Calculated properties

* tetragonal La2PtO4 [I4/mmm, #139], at p = 2 GPa: DFT-PBE volume per atom 15 Å³/atom
* tetragonal HfNb4N5 [I4/mmm, #139], uniaxial [001] strain of -0.75%: DFT-PBE volume per atom 11 Å³/atom
* BN [F-43m], -2.4% uniaxial strain along [110]: non-SCC DFTB (tight binding) volume per atom 6 Å³/atom [observed: unstrained BN (F-43m): volume = 5.91 Å³/atom (diffraction)]
* cubic SrTiO3 [Pm-3m, #221], -3.6% isotropic strain within the (110) plane: DFT-PBE volume per atom 12 Å³/atom [observed: unstrained SrTiO3 (Pm-3m): volume = 11.91 Å³/atom (diffraction)]
* cubic Ni [Fm-3m, #225]: DFT-PBE volume per atom 11 Å³/atom [observed: volume = 10.94 Å³/atom (293 K, diffraction)]
* rhombohedral PbHgTe2 [R-3m, #166], at p = 2 GPa: DFT-PBE volume per atom 31 Å³/atom
* tetragonal CaH2GeO4 [I-42d, #122], at p = 6 GPa: DFT-PBEsol volume per atom 10 Å³/atom
* tetragonal Sc2TaVO8 [I-4, #82], -3% isotropic strain within the (001) plane: DFT-r2SCAN volume per atom 10 Å³/atom